{"formula": "HfAu", "sg": "No. 129", "xc": "r2SCAN+rVV10", "volume [Å³/atom]": 19}
{"formula": "D019 Mn₃Ge", "xc": "r2SCANh", "volume [Å³/atom]": 16}
{"formula": "α-Mg3Bi2", "sg": "P-3m1", "xc": "DFT-r2SCAN", "volume [Å³/atom]": 28}
{"formula": "BaSnS₂", "sg": "No. 14", "lab value": "volume 28.57 Å³/atom (diffraction)", "xc": "HSE06+D3", "volume [Å³/atom]": 27}
{"formula": "AuSe", "sg": "C2/m", "lab value": "volume 23.02 Å³/atom (diffraction)", "xc": "revPBE+D3", "volume [Å³/atom]": 21}
{"formula": "GdVO₄", "sg": "No. 141", "lab value": "volume 13.63 Å³/atom (diffraction)", "xc": "vdW-DF3-opt2", "volume [Å³/atom]": 14}
{"formula": "BaTm₂CuO₅", "sg": "No. 62", "lab value": "volume 13.28 Å³/atom (diffraction)", "xc": "RPBE", "volume [Å³/atom]": 14}
{"formula": "Pd2ZrSn", "sg": "Fm-3m", "xc": "PET-OMATPES (a learned potential that was trained on r2SCAN), at its own relaxed structure and not DFT's", "volume [Å³/atom]": 18}
{"formula": "Cs₂ZnGe₃Te₈", "sg": "No. 19", "lab value": "volume 35.86 Å³/atom (293 K, diffraction)", "xc": "vdW-DF-cx", "volume [Å³/atom]": 35}
{"formula": "Pr₂Te₄O₁₁", "sg": "No. 15", "lab value": "volume 15.30 Å³/atom (diffraction)", "xc": "AM05", "volume [Å³/atom]": 16}
{"formula": "KSb", "sg": "No. 14", "lab value": "volume 37.39 Å³/atom (diffraction)", "xc": "HSE06+D3", "volume [Å³/atom]": 35}
{"formula": "rhombohedral Bi", "lab value": "volume 35.39 Å³/atom (diffraction)", "xc": "DFT-r2SCAN", "volume [Å³/atom]": 37}